Computed values

crystal & space group & case & experiment & method & calculated band gap [eV] \\
\hline
W$_2$SSe$_3$ & P3m1, #156 & - & - & LDA & 0.78 \\
CsSnCl$_2$Br perovskite & P4/mmm, #123 & - & CsSnCl2Br (alloy, Pm-3m): band gap 2.42 eV (diffuse reflectance) & PBE0 & 1.84 \\
Au$_2$AgIn & Pmm2, #25 & - & - & r2SCAN & 0.00 \\
Ti2MoWCN & Imm2, orthorhombic & superlattice, 1/1 stacking & - & AM05 & 0.00 \\
MoSTe & - & nanosheet, 2L, θ = 180°, Te atop Mo & - & LDA & 0.00 \\
smithsonite (ZnCO$_3$) & R$\bar{3}$c, #167 & - & - & PBE & 3.71 \\
Cd$_3$ZnS$_2$TeSe & Pm, #6 & superlattice period 2 + 2 & - & HSE06@PBE & 0.98 \\
Sn2GeSiO8 & I-4 & - & - & PBE0@PBE & 4.11 \\
LuTlPI & - & nanosheet, two monolayers in the same orientation, thallium above lutetium & - & rVV10 & 1.42 \\
BAlAs$_2$ & P3m1, #156 & - & - & LDA & 0.25 \\
InGaSeTe & - & sheet, two layers, parallel, Se over Te & - & PBE0@PBE & 1.42 \\
WSeTe & - & sheet, two layers, parallel, Se over W & - & HSE06@PBE & 1.40 \\
SiSSe & - & sheet, two layers, parallel, Se over Se & - & PBE+D3(BJ) & 0.44 \\
SrNaInHg & P4/mmm, #123 & superlattice period 2 + 2 & - & PBE & 0.00 \\
GaSe & - & nanosheet & - & HSE06@PBE & 2.85 \\
Rb$_2$Li$_2$SeS & Pmm2, #25 & superlattice period 3 + 3 & - & r2SCAN & 3.14 \\